formula	symmetry	system	method	remark	result	expt.
hexagonal YRh3Al2	P6/mmm, #191	-	PET-OMat-S (machine-learned potential)	-	G_VRH 76.00 GPa; Young's modulus E in the Hill approximation 193.5 GPa; elastic tensor component C11 238.0 GPa; elastic tensor component C12 75.38 GPa; elastic tensor component C13 98.53 GPa; elastic tensor component C33 261.3 GPa	-
MgCdHgSeTe2	P1	-	PBEsol0	-	calculated band gap E_g 2.07 eV	-
Cd2HfSnO6	R3	+3% biaxial strain in the (0001) plane, other dimensions held	optB88-vdW	-	calculated minimum direct energy gap 1.652 eV	-
orthorhombic Bi2WO6	Aea2, #41	at 6 GPa	PBEsol	-	lowest zone-centre optic mode frequency (negative when imaginary) -105.0 1/cm; mean high-frequency relative permittivity 6.767; static refractive index n(0) averaged over directions 2.601	-
tetragonal BaEu4Sc	P4/mmm, #123	-	PBEsol	-	density 5.811 g/cm³; mean distance to the closest neighbouring atom 3.562 angstrom; lattice parameter a 3.941 angstrom; lattice constant c 14.54 angstrom; ⟨d⟩ from the Sc site to its 12 NNs 3.559 angstrom	-
monoclinic BiSbS2Te	P2/m, #10	-	optB86b-vdW	-	calculated band gap E_g 0.82 eV	-
tetragonal Co4Rh	I4/m, #87	+2% biaxial strain in the (001) plane, other dimensions held	SevenNet-l3i5 (machine-learned potential)	-	lowest zone-centre optic mode frequency (negative when imaginary) 133.9 1/cm	-
cubic Mg3SiO	Pm-3m, #221	-	vdW-DF2	without LO-TO splitting	highest Γ-point phonon frequency 415 1/cm	-
ZrTaP	P-62m	-	PBEsol	-	E_form -1.00 eV/atom	-
trigonal AlB2P3	P3m1, #156	-0.75% uniaxial strain along [0001]	PBEsol	without LO-TO splitting	highest Γ-point phonon frequency 761 1/cm	-
trigonal B3PAsSb	P3m1, #156	-2.25% biaxial strain in the (0001) plane	PET-MAD-S 1.6 (machine-learned potential)	-	lowest zone-centre optic mode frequency (negative when imaginary) 101.2 1/cm; isotropic average of the lattice thermal conductivity tensor at 300 K 227.0 W/m-K; lattice contribution to the thermal conductivity normal to the c axis at 300 K 283.9 W/m-K; c-axis lattice thermal conductivity at 300 K 113.3 W/m-K; average lattice thermal conductivity of the isotopically pure crystal at 300 K 265.1 W/m-K	-
tetragonal AuCu2PSe4	I-42m, #121	-	PBEsol	-	atomic volume 21.2 Å^3/atom	-
tetragonal Ta2NbRu	P4/mmm, #123	-	PBEsol	-	mean density of states in a window of roughly ±0.4 eV centred on E_F 0.556 states/eV per atom	-
rhombohedral B2PSb	R3m, #160	-	r2SCAN	-	lowest zone-centre optic mode frequency (negative when imaginary) 86.30 1/cm; isotropic average of the lattice thermal conductivity tensor at 300 K 110.7 W/m-K; lattice contribution to the thermal conductivity normal to the c axis at 300 K 142.8 W/m-K; average lattice thermal conductivity of the isotopically pure crystal at 300 K 131.3 W/m-K	-
tetragonal HfGeO4	I4_1/a, #88	-	PBEsol	-	atomic volume 10.3 Å^3/atom	volume = 10.34 Å³/atom (diffraction)
triclinic Nb2TiSnS8	P-1, #2	-1.5% uniaxial strain along [001]	r²SCAN+D3(BJ)	-	longest S–X distance (X = first-shell neighbor) 2.561 angstrom; strain averaged over the two transverse directions 0.280 %	-